## NaCoTiO4 (010) (space group Pmmn, no. 59), no spin
DFT (r2SCAN) results
surface energy σ: 0.61 J/m²

## Fe4Sb5Te3 (space group P1, no. 1), no spin
DFT (r2SCAN) results
formation energy per atom: 0.08 eV atom⁻¹

## Ca2LaAl3Sn2O12 (space group I41/acd, no. 142)
r2SCAN+rVV10 results
formation energy per atom: -3.06 eV atom⁻¹

## Ta5Au4C3 (space group P-3m1, no. 164)
DFT (r2SCAN) results
formation energy per atom: -0.45 eV atom⁻¹

## Ni7IrAs7TeSe8 (space group P1, no. 1)
OFR2 results
magnetic moment per atom: 0.00 Bohr magnetons per atom

## Na2NbSbO6 (space group R3, no. 146), element: Na
DFT (r2SCAN) results
binding energy of the most weakly bound Na atom: 5.61 eV
deintercalation potential of the least strongly bound Na atom: 5.61 V
effective volume of the most weakly bound Na atom: -7.6 Å3
M_tot(cell with one Na atom removed) − M_tot(pristine cell): 1 μB
initial Na extraction voltage: 5.61 V

## Sc2CI2 (space group P-3m1), (01-13) surface
r2SCAN+rVV10 results
surface energy σ: 0.28 J/m²

## Bi2TeS2 (space group R3m, no. 160)
rev-vdW-DF2 results
V/N: 28.7 Å^3/atom

## Sr4W3O13 (space group P-1, no. 2)
hybrid DFT (HSE06) results
formation energy per atom: -2.67 eV atom⁻¹

## 2H-barium manganite (space group P63/mmc, no. 194)
DFT (r2SCAN) results
bulk elastic modulus: 94 GPa

## LiTaAl2 (space group P4/mmm), (111) surface
DFT (r2SCAN) results
surface energy σ: 1.77 J/m²

## Zr3InC2Bi (space group P2/m, no. 10)
DFT (r2SCAN) results
formation energy per atom: -0.75 eV atom⁻¹

## K2Zn5Te6 (space group P-4m2, no. 115)
r2SCAN+rVV10 results
bulk elastic modulus: 40 GPa

## NaReN2 (space group P-6m2, no. 187)
r2SCANh results
magnetic moment per atom: 0.00 Bohr magnetons per atom

## cubic Laves phase ThIr2
DFT (r2SCAN) results
formation energy per atom: -0.86 eV atom⁻¹
measured: formation enthalpy = -234 kJ/mol (give or take 0.035, by high-temperature direct synthesis calorimetry)

## TlRhO2(OH)2 (space group P21)
r2SCAN+rVV10 results
V/N: 9.6 Å^3/atom

## Bi12AuTa3O28 (space group P1), (01-1) surface
DFT (r2SCAN) results
surface energy σ: 0.59 J/m²

## CsSrRu4As4 (space group Cmmm, no. 65)
DFT (r2SCAN) results
bulk elastic modulus: 67 GPa

## NaTh2S3 (space group P63/mmc)
DFT (r2SCAN) results
bulk elastic modulus: 62 GPa

## BaSrLaIn5As6 (space group P3m1, no. 156)
r2SCAN+rVV10 results
magnetic moment per atom: 0.00 Bohr magnetons per atom

## RbPb2I2Br3 (space group I-42m)
vdW-DF3-opt2 results
formation energy per atom: -1.04 eV atom⁻¹

## LiY8Cu3P4O8 (space group P63mc, no. 186)
DFT (r2SCAN) results
V/N: 15.3 Å^3/atom

## TiV2N3 (10-1) (space group C2/m, no. 12)
DFT (r2SCAN) results
surface energy σ: 1.47 J/m²

## Zr3Hg2N2 (space group R-3m, no. 166)
DFT (r2SCAN) results
calculated density: 10.20 g/cm^3
formation energy with respect to competing phases: 47 meV/atom
cohesion energy: 5.10 eV atom⁻¹
Fermi-level density of states: 0.45 per eV per atom